At the r²SCAN level, cubic CoMnTi2 in #225 shows a bulk modulus of 186 GPa. At the HSEsol level, Be2BPS6 in C2 shows a heat of formation of -0.61 eV per atom. At the r²SCAN level, hexagonal CoFe3LuY in #186 shows a maximum local magnetic moment of 2.67 μ_B, a spontaneous magnetization of 0.86 T, an abs((N_↑ − N_↓)/(N_↑ + N_↓)) at E_F of 19 % and an energy by which FM order is favored over the best competing order of 81 meV per magnetic atom. At the r²SCAN level, tetragonal FLuO in #129 shows a clamped-ion permittivity ε_∞ computed with the r2SCAN functional of 3.28. According to r²SCAN, tetragonal AlF5Tl2 in #123 has a mass density of 6.06 g cm⁻³, an E_compound − E_competing phases of 12 meV atom⁻¹ and an E_coh of 4.44 eV per atom. According to PBE0, Be2ThF8 in I-4 has a computed E_g of 10.27 eV. At the r²SCAN level, monoclinic Fe2S3 in #9 shows a mean atomic volume of 21.5 Å³ per atom. At the r²SCAN level, cubic GdPt2 in #227 shows a heat of formation of -1.14 eV per atom. Experiment gives it a formation enthalpy of -299.9 kJ/mol (powder, direct synthesis calorimetry). According to HSE, monoclinic B2O3 in #15 has a computed E_g of 7.40 eV. When B2O3 (amorphous) is measured, the optical gap is 7.2 eV (UV absorption edge). According to r²SCAN, orthorhombic B3CSc in #65 has a mean atomic volume of 9.8 Å³ per atom. According to r2SCAN+U, NiGe(BO3)2 in R-3 has a mass density of 4.82 g cm⁻³ and an E_compound − E_competing phases of -12 meV atom⁻¹. At the r2SCAN+rVV10 level, RbSn3As3 in Pnma shows a computed E_g of 0.76 eV.